Calculated properties

| Crystal | Space group | Case | Method | Remark | Result | experiment |
|---|---|---|---|---|---|---|
| manganese nickel fluoride (MnNiF6) | R-3 | - | BLYP | - | max. atomic spin moment ms 2.752 μ_B | - |
| C18H10Cl2O2S2 | P-1 | at 3 GPa | HSE06+D3 | - | average volume per atom 9.8 A^3/atom | C18H10Cl2O2S2 (P-1) at ambient pressure: volume = 11.20 Å³/atom (130 K, diffraction) |
| CsNa2TaTeSe3 | Cm | - | HSE06 | - | computed energy gap 2.54 eV | - |
| ordered Sc0.2Al0.8N | Immm | -3.6% biaxial (001) strain at constant perpendicular cell length | LAK | - | orientationally averaged effective hole mass (harmonic average) 0.528 m_e; E_strain 52.84 meV atom⁻¹; half-trace of the in-plane stress tensor (compression negative) -28.30 GPa | - |
| ordered Pb3Ge1.5Si2.5 | R3m | - | PET-OMAD-S (machine-learned potential) | without LO-TO splitting | highest optical phonon frequency at Γ 355 cm⁻¹ | - |
| PtB2SiO6 | R-3 | - | PBEsol | - | density of states within about 0.2 eV of the Fermi energy 0.950 states/eV per atom | - |
| strontium magnesium indium germanide (SrMg2InGe) | I4mm | under 1.5 GPa pressure | r2SCAN | - | average volume per atom 24.6 A^3/atom | - |
| magnesium cadmium zinc selenide (MgCdZn3Se5) | Imm2 | - | TASK | - | orientationally averaged effective hole mass (harmonic average) 0.469 m_e | - |
| strontium titanium cobalt oxide (Sr4TiCoO8) | Cmmm | under 12 GPa pressure | r2SCAN | doubtful: the cells may be in different spin or electronic states, so their differences needn't come from the stated change | ρ_calc 5.727 g/cm^3; avg. NN distance rNN 2.028 angstrom; volume change -7.253 % | - |
| hafnium tantalum germanide (HfTa2Ge2) | P4/mbm | +2% strain along [110], no Poisson relaxation | r2SCAN | - | avg. NN distance rNN 2.663 angstrom; d_min(Ta–first shell) 2.661 angstrom; maximum first-shell Ta–neighbour separation r_max 2.755 angstrom | - |
| lanthanum zirconium germanide (LaZr2Ge) | Cmcm | - | HSE06 | - | average volume per atom 25.6 A^3/atom | - |
| Mg2CdZnS4 | P3m1 | - | PBEsol | - | average volume per atom 22.2 A^3/atom | - |
| Li-Ru-Ni-Ga compound LiRuNiGa | F-43m | - | PBEsol | - | average volume per atom 12.0 A^3/atom | - |
| Ba2Pd6SiAs | R-3m | - | PET-OMat-S (machine-learned potential) | without LO-TO splitting | highest optical phonon frequency at Γ 398 cm⁻¹ | - |
| BiInS3 | R3m | - | r2SCAN+D4 | - | CBM effective mass 0.26 m_e | - |
| zirconium tin platinum selenide (ZrSnPt2Se8) | P1 | biaxial ε∥ = -2%, (001) plane | HSE06 | - | computed min. direct gap 1.335 eV | - |
| Ni-Pd compound NiPd3 | P4/nmm | - | MS2 | - | density of states within about 0.2 eV of the Fermi energy 1.021 states/eV per atom; degree of spin polarisation around EF -43.45 %; max. atomic spin moment ms 0.866 μ_B | - |
| C27H20OS2 | P-1 | - | rVV10 | - | lowest ω_opt(Γ) (< 0 if imaginary) 22.27 cm⁻¹ | - |
| PICl6 | P-421m | - | HSE06+D3 | - | average volume per atom 33.0 A^3/atom | - |
| CaZn2Si2 | I4/mmm | - | revTPSS | - | density of states within about 0.2 eV of the Fermi energy 0.210 states/eV per atom | - |
| CaBeAsH | P3m1 | - | TASK | - | orientationally averaged effective hole mass (harmonic average) 0.662 m_e | - |
| Hg-Bi compound HgBi2 | P-3m1 | - | vdW-DF2 | - | average volume per atom 38.0 A^3/atom | - |
| calcium lutetium gold phosphide (Ca2LuAu7P3) | I-4m2 | - | HSE06 | - | computed energy gap 0.00 eV | - |
| Mn3Ge | P63/mmc | at 8 GPa | SOGGA | - | density of states within about 0.2 eV of the Fermi energy 1.293 states/eV per atom; degree of spin polarisation around EF 54.55 %; max. atomic spin moment ms 1.369 μ_B | Mn3Ge (P63/mmc): ordered moment = 2.2 μB (for Mn, give or take 0.1, at 10 K, by polarised neutron diffraction, on a single crystal) |
| Pd-Al compound PdAl | Cmcm | - | r2SCAN | - | ρ_calc 7.491 g/cm^3; avg. NN distance rNN 2.563 angstrom; unit-cell edge length a 2.796 angstrom; lattice parameter b 10.06 angstrom; unit cell dimension c 4.205 angstrom; average distance from the Pd site to its 11 nearest neighbors 2.710 angstrom | PdAl (rhombohedral, R-3): density = 7.75 g/cm³ (298 K, X-ray density, X-ray diffraction) |
| Sr2CN2Cl2 | P-3m1 | - | PBEsol | - | lowest ω_opt(Γ) (< 0 if imaginary) 21.60 cm⁻¹ | - |
| CoP2O6 | P-31m | on the lattice of CoAs2O6 | r2SCAN | - | net magnetic moment μ 0.33 Bohr magnetons per atom | - |
| MoTi2NbN4 | R3m | - | r2SCAN | - | formation enthalpy -1.33 eV atom⁻¹ | - |
| Hf2PtS6 | P-3m1 | - | HSE06+D3(BJ) | - | average volume per atom 19.8 A^3/atom | - |
| Sc-Rh-Cu compound Sc5RhCu4 | P4/mmm | - | PET-OMAD-S (machine-learned potential) | - | elastic stiffness c44 55.79 GPa; ν (Hill average) 0.313; longitudinal wave speed cL in a polycrystal 5.130 km/s; S-wave velocity of the polycrystalline material 2.678 km/s; Debye temperature ΘD from the average sound velocity 350.8 K | - |
| TaNi7 | Fm-3m | +3% uniaxial strain along [110], other dimensions held | PBEsol | - | avg. NN distance rNN 2.510 angstrom; d_min(Ni–first shell) 2.510 angstrom; maximum first-shell Ni–neighbour separation r_max 2.585 angstrom | - |
| HfSi5CGe5 | P3m1 | - | rSCAN | - | density of states within about 0.4 eV of the Fermi energy 0.243 states/eV per atom | - |